Calculated properties

When GeTe (R3m) is measured, the band gap is 0.6 eV (distorted rock salt). With DFT (r2SCAN), we obtain for alpha-GeTe (R3m) a theoretical band-gap energy of 0.58 eV.
With PBEsol+DMFT, we obtain for Co<sub>2</sub>ZrSi<sub>2</sub> (No. 69) a theoretical band-gap energy of 0.00 eV.
With LC-ωPBE, we obtain for CaMgS<sub>2</sub> (No. 123) (+3.6% (001) biaxial strain) a theoretical band-gap energy of 7.95 eV.
Experimentally, Tl3AsSe3 (R3m) at ambient pressure has a band gap of 1.3 eV. Calculations on thallium arsenic selenide (No. 160) (under 0.5 GPa pressure) with HSE03 yield a theoretical band-gap energy of 1.11 eV.
With hybrid DFT (HSE06), we obtain for BaFCl (No. 129) (lattice fixed to that of EuFCl) a theoretical band-gap energy of 6.47 eV.
Calculations on CsKLiInCl<sub>6</sub> (No. 156) with r2SCAN+D3(BJ)-ATM yield a theoretical band-gap energy of 4.19 eV.
Calculations on Mg<sub>4</sub>PtCuGe<sub>2</sub> (No. 187) with BEEF-vdW yield a theoretical band-gap energy of 0.00 eV.
With DFT-PBEsol, we obtain for In<sub>2</sub>GaP<sub>2</sub>As (No. 119) (+1.5% (001) biaxial strain) a theoretical band-gap energy of 0.35 eV.
Calculations on Ta<sub>2</sub>V (No. 129) (lattice fixed to that of Ta<sub>2</sub>Mo) with DFT-PBEsol yield a theoretical band-gap energy of 0.00 eV.
With DFT (r2SCAN), we obtain for K<sub>4</sub>Na<sub>2</sub>PSb (No. 187) a theoretical band-gap energy of 0.71 eV.
Calculations on BaAl<sub>2</sub>SiSe<sub>6</sub> (No. 1) (+1.2% (010) biaxial strain) with evGW0@PBEsol yield a theoretical band-gap energy of 3.76 eV.
Calculations on Ba<sub>2</sub>AgAuSb<sub>2</sub> (No. 7) (ε = +1% along [100], all other strain components zero) with hybrid DFT (HSE06) yield a theoretical band-gap energy of 0.33 eV.